Calculations on a neutral Cu-on-Ru antisite in Y2Ru3Cu (space group R-3m) (24-atom cell, from the pure elements) with PET-OMat-S (machine-learned potential) yield an energy of formation of 0.04 eV. With HSE06+D3(BJ), we obtain for Se substituting for S (site 3 of 3) in Pt2S3 (space group C2/m) (1 in 18) an average DOS within approximately ±0.4 eV of the Fermi level of 0.170 states/eV per atom. With PBEsol, we obtain for Ni2InSn (space group Pmm2) an average DOS within approximately ±0.4 eV of the Fermi level of 0.512 states/eV per atom. With HISS, we obtain for neutral H_{i} in K2MgCl2I2 (space group I4/mmm, #139) (35 atoms per supercell) a theoretical widest DOS gap near the Fermi level EF of 3.971 eV, a theoretical E_LUMO − E_HOMO of 3.971 eV, a net μ_spin per cell of 1 μB and a maximum atom-resolved spin moment of 0.797 μB. Calculations on Ru12AlGa2 (space group I4/m, #87) with PBEsol yield an average DOS within approximately ±0.4 eV of the Fermi level of 1.163 states/eV per atom and an excess enthalpy over a mechanical mixture of I4/m Ru4Ga and I4/m Ru4Al of -1.146 meV atom⁻¹. With r²SCAN+SOC, we obtain for Hf_{W} (site 1 of 2) in TaW2MoP4 (space group P3m1, #156) (1 in every 8 substituted) an average DOS within approximately ±0.4 eV of the Fermi level of 0.374 states/eV per atom. Calculations on neutral V_{Hf} in HfZrN2 (space group Pmmn, #59) (32 atoms per supercell) with r²SCAN+D3(BJ) yield an average DOS within approximately ±0.4 eV of the Fermi level of 0.260 states/eV per atom. Calculations on HfZrSbAs (space group P6_3mc, #186) with LDA yield an average DOS within approximately ±0.4 eV of the Fermi level of 0.317 states/eV per atom. Calculations on neutral Al_{Fe} in FeAlGe (space group I4mm, #107) (27-atom supercell, referenced to the pure elements) with r2SCAN yield an energy of formation of 2.38 eV. With HISS, we obtain for B_{Ge} in α-PbO2-type germania (1 in every 8 substituted) a theoretical E_LUMO − E_HOMO of 2.905 eV, a net μ_spin per cell of 1 μB and a maximum atom-resolved spin moment of 0.722 μB. Calculations on Ca2Pb4Te3Se3 (space group Pmmm, #47) with PBEsol yield a theoretical electronic band gap of 0.68 eV. With r2SCAN, we obtain for Ba3RhC3N3 (space group P63/m) a cell parameter a of 9.269 angstrom and a lattice constant c of 5.818 angstrom. Experimentally, it has a = 9.233, c = 5.816 Å (293 K, synchrotron powder diffraction). With PBEsol, we obtain for Mn_{Zn} in Cd2HgZnTe4 (space group P-42m, #111) (1 in every 4 substituted) a net μ_spin per cell of 5 μB and a maximum atom-resolved spin moment of 4.231 μB. With r²SCAN+rVV10, we obtain for the (110) surface of Cu5Al4 (space group I4/mmm) (22.2 Å film) a surface energy γ of 1.70 J/m2. Calculations on InGa3P2As2 (space group Cm) with r2SCAN yield a hole effective mass mh* harmonically averaged over directions of 0.205 mₑ and an excess enthalpy over a mechanical mixture of Pmc21 In2PAs and Pmc21 Ga2PAs of 25.81 meV atom⁻¹. Calculations on CaCo2B2N (space group I4/mmm, #139) with PBEsol yield an average DOS within approximately ±0.2 eV of the Fermi level of 0.658 states/eV per atom, a spin polarization P close to the Fermi level of -30.28 %, a Hill shear modulus of 87.71 GPa, a VRH-averaged elastic modulus E of 229.2 GPa, a C11 of 263.8 GPa and a C12 of 176.8 GPa. With PBEsol, we obtain for a Nb4Pt(110) slab (space group C2/m, #12) (slab thickness = 13.0 Å) an average DOS within approximately ±0.2 eV of the Fermi level of 0.960 states/eV per atom. Calculations on strontium orthogermanate (Sr2GeO4) (space group I4/mmm, #139) with PBEsol yield an electron effective mass m* of 0.40 mₑ. Calculations on a (001) film of Ir2NiGe4 (about 11 Å thick (on the ordered crystal's own axes), with Co for the outermost Ir) with LDA yield an average DOS within approximately ±0.2 eV of the Fermi level of 0.581 states/eV per atom. With PET-OMAD-S (machine-learned potential), we obtain for neutral V_{Zr} (next to 4 In and 8 Zr) in HfZr6In (space group P4/mmm, #123) (32-atom supercell, referenced to the pure elements) an energy of formation of 1.67 eV. Calculations on Na2CdGeO4 (space group I-4, #82) with PBEsol yield a lowest ω_opt(Γ) (< 0 if imaginary) of 123.6 1/cm. Calculations on Al substituting for Ge (site 1 of 2) in YGe2NbO8 (space group I-4m2) (1 in 8) with PBEsol yield a substitution energy of -1.24 eV. With WC, we obtain for a (11-20) film of Sc2SnN (about 10 Å thick (on the ordered crystal's own axes)) a work function of 2.65 eV. Calculations on Pt4SeS3O16 (space group Imm2, #44) with HSE06 yield an average distance d_avg from S to the 2 nearest atoms of 1.497 angstrom. With r2SCAN, we obtain for Hf2MoC2N (space group Imm2) an atomic volume of 11.6 A^3/atom. Calculations on Pb substituting for Ba (site 2 of 2) in Ba2BiNbO6 (space group C2/c) (1 in 8) with PBEsol yield a cell parameter a of 8.572 angstrom, a b-axis lattice constant of 8.508 angstrom, a lattice constant c of 8.538 angstrom and a volumetric strain based on volume per atom of 0.560 %. With mBEEF, we obtain for an In2AlN2P(010) slab (space group Imm2, #44) (slab thickness = 7.5 Å) a work function of 4.18 eV. With r2SCAN, we obtain for YNiIn (space group P-62m) an average DOS within approximately ±0.4 eV of the Fermi level of 0.673 states/eV per atom. With TM, we obtain for Ti_{Hf} in Hf4Co7Ge6 (space group Im-3m, #229) (1 in every 8 substituted) (remark: doubtful: it includes the strain energy of another functional's geometry) a substitution energy of 0.43 eV. Calculations on a neutral As-on-In antisite in In2Al2P3As (space group Fmm2) (32-atom cell) with HSE06 yield a theoretical widest DOS gap near the Fermi level EF of 0.730 eV and a theoretical E_LUMO − E_HOMO of 0.730 eV. With PBEsol, we obtain for Re substituting for Lu in M-type LuTaO4 (space group C2/c) (1 in 4) a net μ_spin per cell of 2 μB and a maximum atom-resolved spin moment of 1.145 μB. Calculations on a slab model of the (001) surface of VMo (parent-cubic {100} orientation, with a thickness of about 12 Å) with PBEsol yield a work function of 4.14 eV.